Simulation summary

Compound & Space group & Functional & Remark & Maximum zone-center phonon frequency (no LO-TO splitting) [cm-1] & observed \\
\hline
c-BN & - & r²SCAN & without LO-TO splitting & 1044 & highest zone-centre phonon = 1054 cm⁻¹ \\
zinc-blende HgTe & - & r2SCAN0 & without LO-TO splitting & 105 & HgTe (zinc blende, F-43m): highest zone-centre phonon = 116 cm⁻¹ (film, 1.5 K, resonant Raman scattering) \\
cubic CdTe & - & HSE & without LO-TO splitting & 135 & highest zone-centre phonon = 141 cm⁻¹ (Raman scattering) \\
rock-salt NaCl & Fm-3m & GGA-PBE & without LO-TO splitting & 151 & NaCl (Fm-3m): highest zone-centre phonon = 164 cm⁻¹ (film, far-infrared transmission) \\
rock-salt MgS & #225 & B3LYP & without LO-TO splitting & 202 & highest zone-centre phonon = 240 cm⁻¹ (infrared spectroscopy) \\
Cs2SnI6 & Fm-3m & HSE06+D3 & without LO-TO splitting & 171 & - \\
chalcopyrite ZnSnP2 & - & HSEsol & without LO-TO splitting & 369 & - \\
CaF2 & #225 & revPBE+D3 & without LO-TO splitting & 312 & highest zone-centre phonon = 320 cm⁻¹ (fluorite, Raman spectroscopy) \\